compound; symmetry; case; observed; functional; result
BePbS2; P4/mmm; -; -; PET-OMat-S (machine-learned potential); "Voigt–Reuss–Hill shear modulus 32.83 GPa; Hill-averaged Young's modulus 83.63 GPa; C11 101.9 GPa; C12 56.66 GPa; C13 25.50 GPa; C33 135.5 GPa"
HfWO4; Pc, no. 7; under uniaxial strain of +3% in the [001] direction; -; DFT (PBEsol); "unit-cell parameter a 4.994 angstrom; b-axis length 4.935 angstrom; unit cell dimension c 5.455 angstrom; crystallographic density Dx 10.81 g/cm^3; mean nearest-neighbour (NN) spacing 2.039 angstrom; minimum first-shell coordination distance d_min of W 1.972 angstrom"
MnNi3; P-6m2; -; MnNi3 (ordered fcc, Pm-3m): band gap 0 eV (metallic, no gap); DFT (r2SCAN); computed band gap 0.0 eV
Ag; Fm-3m; at 5 GPa; Ag (Fm-3m) at ambient pressure: volume 16.87 Å³/atom (diffraction); DFT (PBE); average volume per atom 17 Å³ per atom